First-principles data

| Crystal | Space group | Case | measured | Functional | Remark | Result |
|---|---|---|---|---|---|---|
| stishovite (silica) | P42/mnm | shear strain of +3.6% between the [100] and [001] directions | unstrained SiO2 (phase not stated): static permittivity = 3.9 | DFT-LDA | - | static permittivity 10.2 |
| SrNi2GaSi | I4mm | - | - | PET-OMat-S (machine-learned potential) | - | bulk modulus 63 GPa |
| LuOBiS2 | P4/nmm | - | - | DFT (PBE) | doubtful: it includes the strain energy of another functional's geometry | energy of formation -1.63 eV per atom |
| PtS2 | Pa-3 | - | - | GFN1-xTB (tight binding) | - | density of states within about 0.4 eV of the Fermi level 0.537 states/eV per atom; energy relative to the P63mc structure -214.3 meV/atom |
| GaAlBN3 | P3m1 | - | - | PET-OMAD-S (machine-learned potential) | - | shear modulus (Hill average) 100.7 GPa; Young's modulus (Hill average) 262.2 GPa; elastic constant C11 326.8 GPa; elastic constant C12 186.0 GPa; elastic constant C13 108.3 GPa; elastic constant C33 550.6 GPa |
| ordered Cs0.5Na0.5Au | P4/mmm | - | - | DFT (PBE) | - | energy of formation -0.25 eV per atom |
| CoAu2AgSn4 | P2/m | - | - | DFT (PBEsol) | - | volume 20.6 Å³ per atom |
| RbAuSe | Cmcm | +1.5% shear strain between [001] and [010] | - | DFT (PBE) | - | energy relative to the unstrained cell 0.186 meV/atom; shear stress 0.111 GPa |
| TaMoS4 | P-6m2 | under biaxial strain of +2% in the (0001) plane | - | PBE+D3(BJ) | - | lattice constant a 3.290 Å; lattice constant c 11.95 Å; density 6.006 g/cm³; mean distance to the nearest neighbour 2.448 Å; shortest distance from Mo to its first shell of neighbours 2.432 Å; longest distance from Mo to its first shell of neighbours 2.432 Å |
| Sn2CGe | P63mc | - | - | PET-OMat-S (machine-learned potential) | - | elastic constant C44 26.66 GPa |
| CuZnGe2O6 | R3 | fixed CuZnSn2O6 cell | - | DFT (PBE) | - | mean distance to the nearest neighbour 1.935 Å; mean distance from the Ge site to its 6 nearest neighbours 2.092 Å |
| ordered GaTe0.5Se0.5 | P-6m2 | pressure: 4 GPa | GaTe0.5Se0.5 (alloy, monoclinic, C2/m): band gap = 1.8 eV (nanostructure, photoluminescence) | HSE06 hybrid DFT | - | calculated smallest direct gap 1.138 eV |
| magnesium scandium sulfide | Fd-3m | ε_biax = +3% in the (001) plane, all other strains zero | unstrained MgSc2S4 (Fd-3m): band gap = 3.0 eV (powder, 300 K, optical) | DFT (PBE) | - | calculated smallest direct gap 1.505 eV |
| Sr3Zr3In2N2 | P-4m2 | under biaxial strain of -2.4% in the (001) plane | - | DFT (PBEsol) | - | strain normal to the (001) plane 1.569 % |
| InGaPAs | R3m | -2% biaxial strain in the (0001) plane | - | DFT (PBE) | doubtful: the gap is so narrow that the bands may be inverted | hole mass (harmonic mean over directions) 0.053 m_e |
| AuSbAsCl | P3m1 | - | - | DFT-LDA | - | density of states within about 0.2 eV of the Fermi level 0.412 states/eV per atom |